formula  symmetry  case  lab value  method  atomic volume [Å³/atom]
Cu2Sb-type MnAlGe  P4/nmm  +2% biaxial strain in the (110) plane  unstrained MnAlGe (P4/nmm): volume = 15.15 Å³/atom (diffraction)  r2SCAN  15.3
CaAg2  No. 74  biaxial ε∥ = +3%, (010) plane  unstrained CaAg2 (Imma): volume = 23.05 Å³/atom (diffraction)  r2SCAN  23.8
Sn5GeSi3C3  Cm  +1% biaxial strain in the (010) plane  -  PBEsol  20.6
Y2Pd2PBiO2  No. 99  -  -  r2SCAN+D3(BJ)-ATM  18.2
AgCuIn2Se4  No. 82  under an applied pressure of 4 GPa  -  r2SCAN  24.7
LiHfNO  No. 59  -  -  OFR2  10.5
LiY2Ag  No. 123  -  -  PET-MAD-S 1.6 (machine-learned potential)  24.6
CdS  No. 160  -  CdS (F-43m): volume = 24.81 Å³/atom (diffraction)  PBEsol  24.7
YTaB4  No. 191  -  -  LDA  9.9
InGa2Al3As4Sb2  No. 8  uniaxial [100] strain of +3%  -  r2SCAN  26.2
Ti2VCN2  No. 44  -  -  r2SCAN  9.4
Na2H2ClF3  No. 6  biaxial ε∥ = +3%, (001) plane  -  r2SCAN  14.5
NiAl2  No. 225  -  -  PBEsol  14.9
SrCaAu2Ga2  No. 164  -  -  BEEF-vdW  24.4
BiF3  No. 63  -  BiF3 (Fm-3m): volume = 12.09 Å³/atom (295 K, diffraction)  HSE06+D3  13.7
LiTe  No. 2  -  -  PBEsol  26.9